Computed values

Q: What does GGA-PBEsol give for α-AlF3 (space group No. 167) (remark: without LO-TO splitting)?
A: The maximum zone-center phonon frequency (no LO-TO splitting) is 694 1/cm.

Task: estimate the LDA result for Zr2N2S (space group P63/mmc) (+3% uniaxial strain along [1-100], other dimensions held).
Answer: electron effective mass 0.44 mₑ

Task: estimate the PET-OMat-S (machine-learned potential) result for La2O2Se (space group P-3m1) (+1% uniaxial strain along [0001]).
Answer: volume per atom 21.0 Å³ per atom
In the lab, unstrained La2O2Se (P-3m1) shows a volume of 20.44 Å³/atom (diffraction).

Task: estimate the SevenNet-l3i5 (machine-learned potential) result for titanium niobium nitride (Ti3NbN4) (space group No. 221).
Answer: heat of formation -1.56 eV atom⁻¹

Q: What does MACE-MPA-0 (machine-learned potential) give for CTeZn3 (space group No. 47)?
A: The frequency of the lowest Γ-point optical mode (negative values denote imaginary frequencies) is 35.53 1/cm.

Q: What does MACE-MPA-0 (machine-learned potential) give for orthorhombic GeNi (ε_[100] = +2.4%, uniaxial)?
A: The strain energy is 2.148 meV atom⁻¹ and the σ_uniaxial (tensile > 0) is 2.103 GPa.

Task: estimate the GGA-PBEsol result for INa2O8P (space group No. 143) (remark: doubtful).
Answer: heat of formation -1.08 eV atom⁻¹

Q: What does GGA-PBEsol give for 15R-CSi ((0001) biaxial strain, ε = -1.5%)?
A: The calculated bandgap energy is 1.76 eV.
In the lab, unstrained CSi (15R, R3m) shows a band gap of 2.9 eV (300 K).

Task: estimate the GGA-PBEsol result for hcp Zn (space group P63/mmc) (+2.25% biaxial strain in the (11-20) plane, other dimensions held) (remark: without LO-TO splitting).
Answer: maximum zone-center phonon frequency (no LO-TO splitting) 139 1/cm
When unstrained Zn (hcp, P63/mmc) is measured, the highest zone-centre phonon is 4.57 THz (80 K, Γ3+ mode).

Q: What does PET-OMat-S (machine-learned potential) give for C2N3Ta5 (space group No. 166) (pressurized to 8 GPa)?
A: The volume per atom is 10.8 Å³ per atom.

Q: What does GGA-PBEsol give for GeHfMg4O8 (space group No. 156)?
A: The mass per unit volume is 4.886 g cm⁻³, the average nearest-neighbour interatomic distance is 1.901 Å, the cell parameter a is 6.035 Å, the c-axis lattice parameter is 5.132 Å and the ⟨dNN⟩ (Hf site, 4-fold coordination) is 1.944 Å.

Task: estimate the PET-MAD-S 1.6+D3(BJ) (machine-learned potential) result for indium gallium sulfide (InGa3S4) (space group No. 156).
Answer: heat of formation -0.80 eV atom⁻¹

Task: estimate the mBJ result for magnesium zinc oxide (Mg2ZnO3) (space group No. 156) ((0001) biaxial strain, ε = -1.6%).
Answer: hole effective mass mh* harmonically averaged over directions 1.450 mₑ

Task: estimate the r²SCAN result for a sheet of WSSe (+1.6% biaxial strain in its plane).
Answer: calculated bandgap energy 1.41 eV

Task: estimate the GGA-PBE result for magnesium nickel hydride (MgNiH2) (space group No. 123) ((001) biaxial strain, ε = +3%).
Answer: N(E) within ~0.2 eV of EF 0.180 states/eV per atom, average vF 7.656 10⁵ m/s and mean in-plane stress (negative in compression) 6.438 GPa

Q: What does rSCAN give for Te (space group No. 221) (under uniaxial strain of -3% in the [110] direction, other dimensions fixed) (remark: doubtful)?
A: The strain energy is 7.168 meV atom⁻¹.

Task: estimate the GGA-PBE result for ClCsI2Pb (space group No. 47).
Answer: hole effective mass mh* harmonically averaged over directions 0.535 mₑ, G_Hill 3.94 GPa, Hill-averaged Young's modulus 10.88 GPa, Hill-averaged Poisson ratio 0.381 and vL (polycrystal) 2.114 km/s

Q: What does PET-OMAD-S (machine-learned potential) give for As2Ga2InP (space group No. 44)?
A: The heat of formation is -0.29 eV atom⁻¹.

Task: estimate the PET-OMat-S (machine-learned potential) result for Hg4S2SeTe (space group No. 156).
Answer: G_Hill 13.27 GPa, Hill-averaged Young's modulus 35.96 GPa, c11 58.95 GPa, c12 32.92 GPa, c13 29.32 GPa and c33 70.57 GPa

Q: What does PET-OMAD-S (machine-learned potential) give for GeSb (space group No. 221)?
A: The volume per atom is 22.2 Å³ per atom.

Task: estimate the GGA-PBE result for gallium aluminum oxide (GaAlO3) (space group No. 161) (ε_[0001] = -1%, uniaxial).
Answer: volume per atom 9.3 Å³ per atom

Q: What does CHGNet 0.3.0 (machine-learned potential) give for cesium rubidium bismuth fluoride (CsRbBi2F8) (space group No. 10) ((010) biaxial strain, ε = -0.5%)?
A: The strain energy is 0.172 meV atom⁻¹ and the mean in-plane stress (negative in compression) is -0.286 GPa.

Task: estimate the MACE-MPA-0 (machine-learned potential) result for rock-salt CsF (space group No. 225) ((001) biaxial strain, ε = +1%).
Answer: strain energy 0.700 meV atom⁻¹ and mean in-plane stress (negative in compression) 0.388 GPa

Task: estimate the HSE06@PBE result for Al6AsP2Sb3 (space group No. 8).
Answer: calculated direct band gap 0.976 eV